compound & space group & case & theory & remark & bulk modulus B [GPa] & experiment \\
\hline
cubic perovskite BaSnO$_3$ & - & initial space group P4mm & MACE-MPA-0+D3(BJ) (machine-learned potential) & - & 140 & bulk modulus 145.8 GPa (polycrystal, 95% dense, ultrasonic pulse-echo) \\
Tl$_2$InGaSe$_4$ & I$\bar{4}$2m, tetragonal & - & DFT (PBEsol) & - & 32 & - \\
zinc-blende ZnS & - & - & DFT (PBEsol) & - & 79 & bulk modulus 77.1 GPa (sphalerite, 298 K, adiabatic) \\
In$_4$TeSe$_2$S & P3m1, trigonal & - & PBE+D3(BJ) & - & 26 & - \\
Al$_3$Co & Imm2, orthorhombic & - & MACE-MPA-0 (machine-learned potential) & - & 112 & - \\
Al$_4$PAs$_2$Sb & P3m1, trigonal & - & DFT (PBE) & - & 64 & - \\
MoSb & Pm$\bar{3}$m, cubic & - & MACE-MPA-0 (machine-learned potential) & - & 170 & - \\
SiGe & R3, rhombohedral & - & DFT (PBE) & - & 67 & - \\
PbSi$_4$Ge$_5$ & R3m, rhombohedral & - & PET-OMat-S (machine-learned potential) & - & 60 & - \\
trigonal Te & P3121 & - & LAK & doubtful: it relaxed to a cell whose proportions differ from the given one's by over 8% & 14 & bulk modulus 23 GPa (298 K, isothermal) \\
HfO2 & P42/nmc & - & WC & - & 207 & HfO2 (PbCl2 type, Pnma): bulk modulus 340 GPa \\
NbOTe & Cmmm, orthorhombic & - & SevenNet-0 (machine-learned potential) & - & 76 & - \\
In$_4$SbP$_3$ & P$\bar{4}$3m, cubic & - & PET-OMAD-S (machine-learned potential) & - & 57 & - \\
CoFe$_2$Ni & Cmmm, orthorhombic & - & PET-OMat-S (machine-learned potential) & - & 154 & - \\
Mg$_6$WSeO$_{12}$ & R$\bar{3}$, rhombohedral & - & PET-OMAD-S (machine-learned potential) & - & 140 & - \\
Mg$_2$CdZn$_5$Te$_8$ & R3m, rhombohedral & - & PET-OMat-S (machine-learned potential) & - & 39 & - \\